Computed values

monoclinic C2H12N12O4 (space group C2/c), pressure: 1 GPa; HSE06+D3; length of lattice vector a: 20.21 Å; lattice parameter b: 4.207 Å; unit-cell edge length c: 14.78 Å; volumetric mass density: 1.704 g/cm³; mean distance to the closest neighbouring atom: 1.131 Å; d_min(O–first shell): 0.985 Å [lab value: C2H12N12O4 (C2/c): a = 20.62, b = 4.31, c = 15.051 Å (173 K, X-ray diffraction, on the paper's own axes)]
rhombohedral Al1 Fe4 Si2 V1 (space group R3m), -2.4% strain applied along the [0001] axis; r2SCAN; length of lattice vector a: 3.949 Å; unit-cell edge length c: 37.65 Å; volumetric mass density: 7.005 g/cm³; mean distance to the closest neighbouring atom: 2.317 Å; d_min(Fe–first shell): 2.268 Å; distance from iron to the furthest atom in its first coordination sphere: 2.820 Å